Calculated properties

Q: What does AM05 give for hexagonal Pd₃Co (P6₃/mmc)?
A: The magnetic moment per atom is 0.79 μ_B/atom.
In experiments on Pd3Co (alloy, Fm-3m), the saturation moment per atom is 0.85 μB (magnetic induction).

Task: estimate the MS0 result for tetragonal FeMnTa₈P₂ (P422) (superlattice period 1 + 1).
Answer: magnetic moment per atom 0.16 μ_B/atom

Task: estimate the LDA result for Hf4Fe3Ir (P4/mmm).
Answer: magnetic moment per atom 0.09 μ_B/atom

Q: What does PBEsol give for V3Cr3Au2 (R32) (1 + 1 superlattice) (remark: doubtful)?
A: The magnetic moment per atom is 0.12 μ_B/atom.

Q: What does MS-PBEl give for tetragonal GaAlCo₆ (P4/mmm) (superlattice period 1 + 1)?
A: The magnetic moment per atom is 1.06 μ_B/atom.

Task: estimate the optB88-vdW result for SrCo2Ga (Pmmn).
Answer: magnetic moment per atom 0.57 μ_B/atom

Task: estimate the PBEsol result for cubic Fe₂NbMg (Fm-3m).
Answer: magnetic moment per atom 0.18 μ_B/atom

Q: What does r2SCAN give for orthorhombic CoRhRu (Pmm2)?
A: The magnetic moment per atom is 0.82 μ_B/atom.

Task: estimate the PBEsol result for orthorhombic PtFe₃ (Pmmn) (remark: doubtful).
Answer: magnetic moment per atom 0.46 μ_B/atom
In the lab, Fe0.75Pt0.25 (Pm-3m) shows a saturation moment per atom of 2.15 μB.

Q: What does r2SCAN give for tetragonal GaAlCo₂Rh₂Mn₂ (P-4m2) (superlattice period 1 + 1)?
A: The magnetic moment per atom is 1.13 μ_B/atom.

Task: estimate the mBEEF result for cubic AlPtCoMn (F-43m).
Answer: magnetic moment per atom 1.26 μ_B/atom

Q: What does PBEsol give for orthorhombic CoFeSi (Pnma)?
A: The magnetic moment per atom is 0.78 μ_B/atom.

Task: estimate the MGGAC result for orthorhombic MnRb₂Br₂Cl₂ (Cmm2) (superlattice period 2 + 2) (remark: not the ground state).
Answer: magnetic moment per atom 0.71 μ_B/atom

Task: estimate the LAK result for Cr2Co2SiGe (P-6m2) (1 + 1 superlattice).
Answer: magnetic moment per atom 1.08 μ_B/atom

Task: estimate the PBEsol result for orthorhombic CuCoF₄ (Cmmm) (superlattice period 1 + 1).
Answer: magnetic moment per atom 0.67 μ_B/atom

Task: estimate the TM result for orthorhombic Ce₃CaS₄ (Cmmm).
Answer: magnetic moment per atom 0.35 μ_B/atom

Task: estimate the HSE06 result for monoclinic U₂SbAsSe₂ (P2₁/m) (superlattice period 2 + 2).
Answer: magnetic moment per atom 0.91 μ_B/atom

Task: estimate the HSE06 result for orthorhombic FeSrO₂ (Cmcm).
Answer: magnetic moment per atom 1.00 μ_B/atom

Q: What does MS0 give for cubic RhCoCr₆ (Pm-3) (superlattice period 1 + 1)?
A: The magnetic moment per atom is 0.68 μ_B/atom.

Task: estimate the SOGGA result for orthorhombic Al₃CuNiCo (Pmma) (superlattice period 2 + 2).
Answer: magnetic moment per atom 0.03 μ_B/atom

Task: estimate the PBEsol result for hexagonal Gd2O3 (P-3m1).
Answer: magnetic moment per atom 2.80 μ_B/atom

Q: What does PBEsol give for monoclinic Co₈RhPt (P2₁/m) (superlattice period 2 + 2)?
A: The magnetic moment per atom is 1.44 μ_B/atom.

Task: estimate the HISS result for orthorhombic AgTi (Pmma).
Answer: magnetic moment per atom 0.87 μ_B/atom

Q: What does LDA give for tetragonal Mn₄NbTaHf₂ (P4/mmm) (superlattice period 1 + 1)?
A: The magnetic moment per atom is 0.00 μ_B/atom.

Q: What does WC give for tetragonal PdPtFe₂Ge₂ (P4mm)?
A: The magnetic moment per atom is 0.63 μ_B/atom.

Task: estimate the PBEsol+SOC result for Heusler Co₂FeGe.
Answer: magnetic moment per atom 1.37 μ_B/atom
As measured, it has a saturation moment per atom of 1.385 μB (full-Heusler).

Task: estimate the SCAN+rVV10 result for orthorhombic Cu₄AgCo (Amm2) (superlattice period 1 + 1).
Answer: magnetic moment per atom 0.29 μ_B/atom

Task: estimate the r2SCAN result for trigonal Co₂PtIr₃ (P3m1).
Answer: magnetic moment per atom 0.71 μ_B/atom

Task: estimate the r2SCAN+SOC result for tetragonal SnCo₂Mn (P4/mmm).
Answer: magnetic moment per atom 1.28 μ_B/atom
Experimentally, SnCo2Mn (Fm-3m) has a saturation moment per atom of 1.258 μB (5 K, SQUID magnetometry).

Task: estimate the r2SCAN+SOC result for DyCuOTe (P4/nmm).
Answer: magnetic moment per atom 1.21 μ_B/atom

Task: estimate the PBEsol result for orthorhombic Pd₂Ru₂YGd (Imm2) (superlattice period 1 + 1).
Answer: magnetic moment per atom 1.17 μ_B/atom

Q: What does optB88-vdW give for trigonal CrMnS₄ (P-3m1) (superlattice period 2 + 2)?
A: The magnetic moment per atom is 0.17 μ_B/atom.